crystal  space group  lab value  functional  theoretical lowest direct band-gap energy E_dir [eV]
CaIn2O4  Cmcm  CaIn2O4 (orthorhombic, Pnma): band gap = 3.88 eV (powder, diffuse reflectance)  GW (G0W0 from r2SCAN)  3.347